Calculated properties

| Crystal | Space group | Case | Method | Result | measured |
|---|---|---|---|---|---|
| tetragonal Co₄CdIn₃ | P4/mmm | - | OFR2 | density of states within about 0.2 eV of the Fermi level 0.603 states/eV per atom | - |
| tetragonal MgY₂Ag | P4mm | - | DFT (r2SCAN) | volume 25.7 Å³ per atom | - |
| chalcopyrite AgGaS₂ | - | +3% uniaxial strain along [100] | WC | energy relative to the unstrained cell 2.412 meV/atom; uniaxial stress, positive in tension 1.218 GPa | - |
| rhombohedral Pb₇Se₃Te₄ | R3̄m | R-3m order with 14% unlike pairs | DFT (r2SCAN) | energy relative to the R3m order 0.459 meV/atom | - |
| LaNiO3 | R-3c | +1.5% biaxial strain in the (0001) plane | hybrid DFT (HSE06) | density of states within about 0.2 eV of the Fermi level 0.237 states/eV per atom; energy relative to the unstrained cell 5.172 meV/atom; mean in-plane stress, positive in tension 4.916 GPa | - |
| 4H-ZnS | P63mc | -2% uniaxial strain along [1-100] | B3PW91 | calculated band gap 3.55 eV | unstrained ZnS (4H, P63mc): band gap 3.85 eV |
| R-phase NiTi | P3̄ | -2% biaxial strain in the (0001) plane | DFT (PBEsol) | volume 12.9 Å³ per atom | unstrained NiTi (P-3): volume 13.66 Å³/atom (diffraction) |
| rhombohedral CaAl₂As₂ | R3̄m | +1.8% shear strain between [1-100] and [11-20] | DFT (LDA) | energy relative to the unstrained cell 1.156 meV/atom; shear stress 0.920 GPa | - |